Calculated properties

Calculations on Ce$_2$SrBaO$_6$ [P2$_1$/m] with r²SCAN yield a calculated density of 6.02 g cm⁻³, an energy above the lowest-energy combination of other phases of 21 meV per atom and a cohesive energy of the solid of 6.30 eV per atom.
Calculations on RaBaGe [Pnma] with HSE06 yield a calculated lowest direct bandgap of 0.40 eV and a calculated density of 5.82 g cm⁻³.
With r²SCAN, we obtain for SnBaS$_3$ [Pnma] a V/N of 24.9 A^3/atom.
With r²SCAN+rVV10, we obtain for CrPb$_2$I$_6$ [P-1] a highest magnetic moment on any atom of 3.71 Bohr magnetons, a net magnetization of 0.00 T and a min(E$_{non}$-FM) − E$_{FM}$ of -4 meV per magnetic atom.
With r²SCAN, we obtain for PbTl$_2$TeBr$_2$ [P3m1] a formation enthalpy of -0.80 eV per atom.
Calculations on Nb$_2$S$_5$ [P2$_1$/m] with r²SCAN yield a V/N of 21.8 A^3/atom.
Calculations on YIn3Cl6 [P21/c] with r²SCAN+rVV10 yield a calculated lowest direct bandgap of 3.09 eV.
With r²SCAN, we obtain for NaLaCr2O8 [I-4] a calculated density of 4.18 g cm⁻³ and a cohesive energy of the solid of 5.28 eV per atom.
Calculations on WNiLi$_4$O$_6$ [C2] with r²SCAN yield a calculated density of 5.71 g cm⁻³, an energy above the lowest-energy combination of other phases of 20 meV per atom and a cohesive energy of the solid of 5.17 eV per atom.
With r²SCAN+rVV10, we obtain for AlPuO2(OH)4·2H2O [C2] a calculated E$_g$ of 1.71 eV.
With r²SCAN+rVV10, we obtain for HgPtCs$_2$ [P-3m1] a calculated density of 6.98 g cm⁻³, an energy above the lowest-energy combination of other phases of -19 meV per atom, a cohesive energy of the solid of 2.33 eV per atom and a density of states at the Fermi energy of 0.35 per eV per atom.
With r²SCAN+rVV10, we obtain for FeLiK$_2$I$_6$ [P2$_1$/c] a net spin moment of 0.00 μB/atom.
With HSE06, we obtain for ScKTe$_2$ [R-3m] a calculated E$_g$ of 1.61 eV.
Calculations on TlVF6 [R-3] with an optimally tuned hybrid (PBE-based) yield a tuned short-range Fock exchange fraction α of 54.5 % and a WF spread Ω for the orbital used to tune the hybrid of 6.23 Å².
Calculations on CrRb$_2$Cl$_4$ [P2$_1$/c] with r²SCAN+rVV10 yield a calculated density of 2.92 g cm⁻³, an energy above the lowest-energy combination of other phases of 49 meV per atom and a cohesive energy of the solid of 3.46 eV per atom. Measurements on CrRb2Cl4 (phase not stated) find a density of 2.91 g/cm³.
With r²SCAN+rVV10, we obtain for SbSiTe3 [R-3] a V/N of 32.4 A^3/atom.
With r²SCAN+U, we obtain for Fe$_3$Li$_4$F$_{12}$ [R-3] (element: Li) a mean binding energy of lithium in the compound of 5.94 eV per atom, a mean deinsertion voltage from the starting composition to the Li-free host of 5.94 V, a volume expansion on Li insertion, relative to the empty host of 0.2 %, a ΔE vs. competing phases (all Li extracted) of 66 meV per atom and a specific energy as a positive electrode material in lithium cells of 1504 Wh/kg.
With r²SCAN, we obtain for FeWP$_2$ [P6$_3$/mmc] (spin-unpolarized) a G-modulus of 125 GPa and a tensile modulus of 319 GPa.
Calculations on Ca3Mn2O7 [Cmc21] with r²SCAN yield a net spin moment of 0.00 μB/atom.
Calculations on VThH$_4$ [I4$_1$/amd] with r²SCAN yield a calculated density of 7.82 g cm⁻³, an energy above the lowest-energy combination of other phases of 191 meV per atom, a cohesive energy of the solid of 3.60 eV per atom and a density of states at the Fermi energy of 0.46 per eV per atom.
Calculations on AgK$_2$TeI [R-3m] with r²SCAN+rVV10 yield a calculated density of 4.10 g cm⁻³, an energy above the lowest-energy combination of other phases of 17 meV per atom and a cohesive energy of the solid of 2.90 eV per atom.
With r²SCAN, we obtain for cubic double perovskite TaYbBa$_2$O$_6$ a formation enthalpy of -3.38 eV per atom.
With r²SCANh, we obtain for BaCdC$_2$O$_6$ [R-3] a calculated E$_g$ of 5.18 eV.
With r²SCAN+U+rVV10, we obtain for Mo$_2$Rb$_3$NBr$_6$ [I4/mmm] (remark: the magnetic order is undecided) a highest magnetic moment on any atom of 1.55 Bohr magnetons, a net magnetization of 0.18 T, an unsigned degree of spin polarisation at E$_F$ of 100 % and a min(E$_{non}$-FM) − E$_{FM}$ of 0.0 meV per magnetic atom.
With HSE06+D3, we obtain for IrPSe [P2$_1$3] a formation enthalpy of -0.90 eV per atom.
With r²SCAN, we obtain for ScLaS$_3$ [Pnma] a calculated lowest direct bandgap of 2.06 eV.
Calculations on CuAgS [Cmcm] with r²SCAN yield a V/N of 18.3 A^3/atom. As measured, it has a volume of 18.00 Å³/atom (diffraction).
Calculations on Sn$_2$Hf$_2$Se$_5$S [Pmn2$_1$] with HSE06+D3 yield a formation enthalpy of -1.14 eV per atom.
Calculations on MgI$_2$ [Pa-3] with r²SCAN+rVV10 yield a formation enthalpy of -1.07 eV per atom. Measurements on MgI2 (P-3m1) find a formation enthalpy of -86 kcal/mol (298 K).
With r²SCAN, we obtain for MnLaH$_3$ [P4/mmm] a highest magnetic moment on any atom of 2.79 Bohr magnetons, a net magnetization of 0.00 T, an unsigned degree of spin polarisation at E$_F$ of 0.0 % and a min(E$_{non}$-FM) − E$_{FM}$ of -20 meV per magnetic atom.
With r²SCAN, we obtain for Ir$_2$P [Fm-3m] a bulk modulus of 303 GPa. Experiment gives Ir2P (Fm-3m) a bulk modulus of 306 GPa (cubic anti-fluorite (CaF2-type), 300 K, synchrotron powder XRD in diamond anvil cell).
With HSE06, we obtain for Ra2BaWO6 [R-3] a calculated E$_g$ of 4.18 eV.